Computed values

- thallium gallium disulfide, atomically thin sheet: HSE06@PBE calculated band gap Eg 2.1 eV
- Mo2Se3Te (space group P3m1), +1% uniaxial strain along [11-20]: HSE06@PBE calculated band gap Eg 1.0 eV [experiment: Mo2Se3Te (alloy, P63/mmc): optical gap 1.42 eV (1 layer, photoluminescence peak)]
- Co₆Pd (space group C2/m), +1.2% biaxial strain in the (001) plane: DFT (PBEsol) calculated band gap Eg 0.0 eV
- Mo2RhPt (space group Pmm2), +1.6% biaxial strain in the (100) plane: RPBE calculated band gap Eg 0.0 eV
- dimolybdenum nitride (space group P6₃/mmc): LDA (VWN) calculated band gap Eg 0.0 eV [experiment: Mo2N (phase not stated): band gap 0 eV (a metal, no gap)]
- SnSi₉ (space group I4̄m2), +1% uniaxial strain along [001]: PBE0 calculated band gap Eg 1.5 eV
- Janus SnSSe (space group P3m1): HSE06 hybrid DFT calculated band gap Eg 1.5 eV [experiment: SnSSe (alloy, P-3m1): band gap 1.59 eV (nanostructure, diffuse reflectance)]
- Sr₂BiNbO₆ (space group Amm2): HSE06@PBE calculated band gap Eg 4.4 eV